Crystal & Space group & Theory & Result & measured \\
\hline
CdNiP2O7 & C2 & r2SCAN+U & computed least direct gap 4.46 eV; computed band gap with spin-orbit coupling 4.41 eV & - \\
Ga2Te2S & Cc & HSE06 hybrid DFT & computed least direct gap 2.36 eV & - \\
BaTi(PO4)2 & C2/m & r2SCAN meta-GGA & computed least direct gap 3.17 eV & - \\
CuCd₂AlS₄ & I4̄ & r2SCAN meta-GGA & computed least direct gap 1.33 eV & - \\
ScIn₃S₆ & I4₁/amd & HSE06 hybrid DFT & computed least direct gap 1.85 eV & - \\
CaGeO₃ & Pbca & HSE06 hybrid DFT & computed least direct gap 5.10 eV & - \\
CaMg₂F₆ & P3̄1m & r2SCAN meta-GGA & computed least direct gap 8.25 eV & - \\
LiSnP & P63mc & HSE06 hybrid DFT & computed least direct gap 1.83 eV & - \\
K2Si4O9 & P63/m & HSE06 hybrid DFT & computed least direct gap 7.06 eV & - \\
ordered MgTe₀.₈S₀.₂ & I4̄m2 & r2SCAN+rVV10 & computed least direct gap 2.77 eV & - \\
Zn₃Al₂SeS₅ & R3 & HSE06 hybrid DFT & computed least direct gap 3.54 eV & - \\
KCa(CO₃)F & P6̄m2 & HSE06 hybrid DFT & computed least direct gap 6.17 eV & - \\
Mg2Si2Sb3P & C2 & HSE06 hybrid DFT & computed least direct gap 1.39 eV & - \\
ZnSeO₃ & Pnma & HSE06 hybrid DFT & computed least direct gap 5.39 eV & - \\
Ca2TiSnSi2O10 & P-1 & HSE06 hybrid DFT & computed least direct gap 5.06 eV & - \\
Pd2OCl2 & I41/amd & HSE06 hybrid DFT & computed least direct gap 2.74 eV; density 4.93 g/cm³; energy above competing phases 8 meV/atom & - \\
Pb₂YSbO₆ & Fm3̄m & HSE06 hybrid DFT & computed least direct gap 3.61 eV & - \\
Y₆UO₁₂ & R3̄ & HSE06 hybrid DFT & computed least direct gap 4.00 eV; density 6.02 g/cm³; energy above competing phases -36 meV/atom & - \\
benjaminite Ag₃Bi₇S₁₂ & - & HSE06 hybrid DFT & computed least direct gap 1.13 eV & - \\
Pb₂Bi₂Se₅ & P3̄m1 & HSE06 hybrid DFT & computed least direct gap 0.74 eV & - \\
Sr₂Fe₃O₈ & P1̄ & HSE06 hybrid DFT & computed least direct gap 2.43 eV & - \\
NaGaTe₂ & I4/mcm & HSE06 hybrid DFT & computed least direct gap 1.10 eV; density 4.98 g/cm³; energy above competing phases 9 meV/atom & - \\
BiSb3Te6 & R3m & HSE06 hybrid DFT & computed least direct gap 0.54 eV & BiSb3Te6 (alloy, R-3m): band gap = 0.17 eV (FTIR absorption edge) \\
AgHg₂GaSe₂S₂ & Cm & HSE06 hybrid DFT & computed least direct gap 0.69 eV & - \\
K₃Ta₃O₆(BO₃)₂ & P6̄2m & r2SCANh & computed least direct gap 4.20 eV; computed band gap with spin-orbit coupling 4.06 eV; density 5.58 g/cm³; energy above competing phases -16 meV/atom & band gap = 4.1 eV (powder, solid-state synthesis, later study), band gap = 4.2 eV (powder), density = 5.61 g/cm³ (single crystal, measured density) \\
P₂Te₂O₉ & Cc & HSE06 hybrid DFT & computed least direct gap 5.07 eV & band gap = 4.3 eV \\
chalcopyrite CuGaTe₂ & I4̄2d & HSE06 hybrid DFT & computed least direct gap 1.39 eV & band gap = 1.23 eV (chalcopyrite) \\
CdAsP & Pna2₁ & HSE06 hybrid DFT & computed least direct gap 1.90 eV & - \\
ordered InTe₀.₅S₀.₅ & P3m1 & HSE06 hybrid DFT & computed least direct gap 2.03 eV; computed band gap with spin-orbit coupling 1.13 eV & - \\
Li₇NbO₆ & P1 & HSE06 hybrid DFT & computed least direct gap 5.72 eV; computed band gap with spin-orbit coupling 5.50 eV; density 3.17 g/cm³; energy above competing phases 20 meV/atom & - \\
AgCuSe2 & P21/c & HSE06 hybrid DFT & computed least direct gap 1.17 eV; computed band gap with spin-orbit coupling 0.80 eV & - \\
LiVO₃ & R3c & HSE06 hybrid DFT & computed least direct gap 4.08 eV & LiVO3 (C2/c): band gap = 3.1 eV (powder, 295 K, diffuse reflectance) \\